Simulation summary

Calculations on Ru4PtAl5 in P4/mmm with PET-OMat-S (machine-learned potential) yield a ΔHf of -0.74 eV per atom.
Calculations on tetragonal CaRuIrSi₂ in I4̄m2 with DFT-LDA yield a ΔHf of -0.89 eV per atom.
With WC, we obtain for cubic Mg₂ScAg in F4̄3m a DOS within ~0.2 eV of EF of 0.626 states/eV per atom and an avg. Fermi velocity vF of 4.018 10⁵ m/s.
With HSE06+D3(BJ), we obtain for monoclinic CuSe₂O₅ in C2/c (remark: not the ground state) a largest local spin magnetic moment μ_spin of 0.754 μB. Experiment gives it an ordered moment of 0.52 μB (for Cu, at 6 K, by neutron diffraction, on a single crystal).
With DFT (PBEsol), we obtain for ZnP2 in I4122 an incompressibility of 68 GPa. As measured, ZnP2 (P43212) has a bulk modulus of 62.91 GPa (listed as experimental).
Calculations on rhombohedral Sc₂ZnAl₃ in R3̄m with PET-OMat-S (machine-learned potential) yield a cell volume per atom of 17.8 Å3/atom.
With DFT (PBEsol), we obtain for chalcopyrite CuAlS₂ a computed bandgap energy of 1.76 eV. As measured, it has a band gap of 3.5 eV (chalcopyrite, 298 K).
With r²SCAN+SOC, we obtain for tetragonal CaZnAsN in P4/nmm a cell volume per atom of 17.2 Å3/atom.